Simulation summary

When unstrained Li4NH (I41/a) is measured, the highest zone-centre phonon is 775 cm⁻¹ (powder, Raman spectroscopy). With PBEsol, we obtain for lithium nitride hydride (space group I4_1/a, tetragonal) (under biaxial strain of -1% in the (100) plane) (remark: without LO-TO splitting) a highest Γ-point phonon frequency of 913 1/cm.
With PBEsol, we obtain for D019 GaTi3 (space group P6_3/mmc, hexagonal) (+0.75% axial strain in the [11-20] direction) (remark: without LO-TO splitting) a highest Γ-point phonon frequency of 285 1/cm.
With r2SCAN, we obtain for Cr3Pb (space group Pm-3n) (remark: doubtful; without LO-TO splitting) a highest Γ-point phonon frequency of 261 1/cm.
Calculations on TiHfSr2O6 (space group Pmm2, orthorhombic) with MACE-MPA-0 (machine-learned potential) (remark: without LO-TO splitting) yield a highest Γ-point phonon frequency of 776 1/cm.
Calculations on a 2D slab of MoSSe (both in-plane lattice constants changed by +2%) with PBEsol (remark: without LO-TO splitting) yield a highest Γ-point phonon frequency of 433 1/cm.
When unstrained PbTiO3 (tetragonal, P4mm) is measured, the highest zone-centre phonon is 794 cm⁻¹ (single crystal, A1(LO3) mode, Raman). Calculations on tetragonal perovskite lead(II) titanate (-1.5% axial strain in the [100] direction) with PET-OMAD-S (machine-learned potential) (remark: without LO-TO splitting) yield a highest Γ-point phonon frequency of 668 1/cm.
With PBEsol, we obtain for TlNaSb2Se4 (space group C2/m, monoclinic) (remark: without LO-TO splitting) a highest Γ-point phonon frequency of 177 1/cm.
Experimentally, unstrained Te (P3121) has a highest zone-centre phonon of 141.2 cm⁻¹ (powder, Raman). With PET-OMAD-S+D3(BJ) (machine-learned potential), we obtain for tellurium-I (under biaxial strain of +3.6% in the (0001) plane) (remark: doubtful: it relaxed to a cell whose proportions differ from the given one's by over 8%; without LO-TO splitting) a highest Γ-point phonon frequency of 109 1/cm.
Calculations on MoRh (space group R-3m) (-1% biaxial strain in the (0001) plane) with PBE (remark: without LO-TO splitting) yield a highest Γ-point phonon frequency of 186 1/cm.
Calculations on antifluorite dirubidium sulfide (space group Fm-3m, cubic) (-3% biaxial strain parallel to (001), zero out-of-plane strain) with r2SCAN (remark: without LO-TO splitting) yield a highest Γ-point phonon frequency of 168 1/cm.
Calculations on Sn2CuNi (space group Pmma, orthorhombic) with SevenNet-l3i5 (machine-learned potential) (remark: without LO-TO splitting) yield a highest Γ-point phonon frequency of 265 1/cm.
In the lab, NiSi (Pnma) shows a highest zone-centre phonon of 398 cm⁻¹ (film, Raman scattering at room temperature). Calculations on MnP-type nickel monosilicide (space group Pnma, orthorhombic) (external pressure of 20 GPa) with PBEsol (remark: without LO-TO splitting) yield a highest Γ-point phonon frequency of 459 1/cm.
With PBE, we obtain for SrCaZr2O6 (space group P4/mmm) (remark: without LO-TO splitting) a highest Γ-point phonon frequency of 775 1/cm.
Calculations on ZnHgSeTe (space group R3m, rhombohedral) with Stillinger-Weber (force field) (remark: without LO-TO splitting) yield a highest Γ-point phonon frequency of 306 1/cm.
Calculations on Cd2SeTe (space group P3m1) with bond-order (force field) (remark: without LO-TO splitting) yield a highest Γ-point phonon frequency of 215 1/cm.
With Stillinger-Weber (force field), we obtain for a 2D slab of MoWSe4 (remark: without LO-TO splitting) a highest Γ-point phonon frequency of 392 1/cm.
With r2SCAN, we obtain for ZnMgO2 (space group Cmmm, orthorhombic) (under biaxial strain of +0.8% in the (001) plane) (remark: without LO-TO splitting) a highest Γ-point phonon frequency of 602 1/cm.
Experiment gives LiI (Fm-3m) a highest zone-centre phonon of 144 cm⁻¹ (film, far-infrared transmission). Calculations on LiI (space group P63mc) with PBE (remark: without LO-TO splitting) yield a highest Γ-point phonon frequency of 289 1/cm.
With PBEsol, we obtain for SnCu2GeO6 (space group R3, rhombohedral) (remark: without LO-TO splitting) a highest Γ-point phonon frequency of 655 1/cm.
In experiments on NaNO3 (R-3c), the highest zone-centre phonon is 1384 cm⁻¹ (powder, film, micro-Raman). With PET-MAD-S 1.6 (machine-learned potential), we obtain for nitratine (nitrate of soda) (-3% biaxial strain parallel to (0001), zero out-of-plane strain) (remark: without LO-TO splitting) a highest Γ-point phonon frequency of 1386 1/cm.
Calculations on Al2PAs (space group Cm, monoclinic) with PET-MAD-S 1.6 (machine-learned potential) (remark: without LO-TO splitting) yield a highest Γ-point phonon frequency of 423 1/cm.
Measurements on Ge (diamond, Fd-3m) find a highest zone-centre phonon of 300.6 cm⁻¹ (Raman). Calculations on germanium (space group I4/mmm, tetragonal) with Tersoff (force field) (remark: without LO-TO splitting) yield a highest Γ-point phonon frequency of 364 1/cm.
With LDA, we obtain for Zn2AsBr (space group R3m, rhombohedral) (applied [0001]–[1-100] shear of +1.5%) (remark: without LO-TO splitting) a highest Γ-point phonon frequency of 269 1/cm.
As measured, Si0.75Ge0.25 (diamond-type random alloy, Fd-3m) has a highest zone-centre phonon of 502 cm⁻¹ (film, 300 K, Raman scattering). With Tersoff (force field), we obtain for GeSi3 (space group P3m1, trigonal) (under biaxial strain of -3% in the (0001) plane) (remark: without LO-TO splitting) a highest Γ-point phonon frequency of 553 1/cm.
In the lab, Si0.5Ge0.5 (diamond-type random alloy, Fd-3m) shows a highest zone-centre phonon of 490 cm⁻¹ (film, 300 K, Raman scattering). Calculations on zincblende SiGe with PBEsol (remark: without LO-TO splitting) yield a highest Γ-point phonon frequency of 406 1/cm.
Calculations on Rh3NdC (space group Pm-3m, cubic) with SevenNet-l3i5 (machine-learned potential) (remark: without LO-TO splitting) yield a highest Γ-point phonon frequency of 299 1/cm.
Experiment gives BN (F-43m) a highest zone-centre phonon of 1054 cm⁻¹. With PBE, we obtain for BN (space group F-43m) (remark: without LO-TO splitting) a highest Γ-point phonon frequency of 1026 1/cm.
Calculations on SnGeSi2O8 (space group Immm) (+1.5% shear strain between [001] and [100]) with PBEsol (remark: without LO-TO splitting) yield a highest Γ-point phonon frequency of 878 1/cm.
Measurements on NaO4I (I41/a) find a highest zone-centre phonon of 847.3 cm⁻¹ (powder, 293 K, Raman). With r2SCAN, we obtain for NaO4I (space group I4_1/a, tetragonal) (remark: without LO-TO splitting) a highest Γ-point phonon frequency of 849 1/cm.
Calculations on HfSSe (space group P3m1) (+3% uniaxial strain along [0001]) with PBE+D3(BJ) (remark: without LO-TO splitting) yield a highest Γ-point phonon frequency of 304 1/cm.
As measured, NiCo2S4 (Fd-3m) has a highest zone-centre phonon of 373 cm⁻¹ (nanostructure, Raman in argon). Calculations on nickel cobalt sulphide (space group C2/m, monoclinic) with PET-OMat-S (machine-learned potential) (remark: without LO-TO splitting) yield a highest Γ-point phonon frequency of 374 1/cm.
Calculations on LiSbTe2 (space group P-3m1, trigonal) with vdW-DF-cx (remark: without LO-TO splitting) yield a highest Γ-point phonon frequency of 280 1/cm.